SiO$_2$ in C2, under biaxial strain of +0.75% in the (001) plane by HSE06@PBE → calculated direct band gap 7.419 eV [experiment: unstrained SiO2 (P42/mnm): optical gap 8.75 eV (single crystal, 290 K, optical absorption threshold)]
SnHgSeTe in R3m by DFT (LDA) (remark: doubtful: it includes the strain energy of another functional's geometry) → ΔE$_f$ -0.09 eV atom⁻¹
In$_3$GaSbAs$_3$ in Pm, under biaxial strain of -2.25% in the (001) plane by PET-OMat-S (machine-learned potential) → average volume per atom 29.0 Å³ per atom
Hg$_4$MgSeTe$_4$ in R3m by DFT-PBEsol → ΔE$_f$ -0.26 eV atom⁻¹
GeSi$_5$ in P$\bar{6}$m2 by AM05 (remark: doubtful: it includes the strain energy of another functional's geometry) → ΔE$_f$ 0.02 eV atom⁻¹
LaScO$_3$ in P3m1 by DFT-PBEsol → electron effective mass 1.02 m0
fluorite-type CoSi$_2$ in Fm$\bar{3}$m by DFT-r2SCAN → bulk modulus K 197 GPa [experiment: CoSi2 (Fm-3m): bulk modulus 158 GPa (298 K, 660 Å film on Si(100), from fitted C11 and C12, Brillouin scattering)]
TiMoRu$_2$ in P4/mmm, at the lattice parameters of TiTaRu$_2$ by DFT-PBEsol → mean nearest-neighbour distance 2.652 Å, mean distance between the molybdenum site and the 14 closest atoms 2.888 Å